Calculated properties

With r²SCAN, we obtain for tetragonal BiF4Rb (space group P4/mmm) a calculated least direct gap of 5.41 eV. With HSE06, we obtain for BaSbO3 (space group Fm-3m) a calculated least direct gap of 2.70 eV and a calculated band gap with spin-orbit coupling of 1.45 eV. Experimentally, BaSbO3 (Fm-3m) has a smallest direct gap of 2.54 eV (breathing-distorted cubic perovskite, powder, 300 K, diffuse reflectance spectroscopy). Calculations on BiGeO2(AsO4) (space group P1) with HSE06 yield a calculated least direct gap of 5.17 eV, a density of 5.29 g/cm³ and an energy above competing phases of 88 meV/atom. With HSE06, we obtain for monoclinic NiP8 (space group C2/m) a calculated least direct gap of 1.54 eV.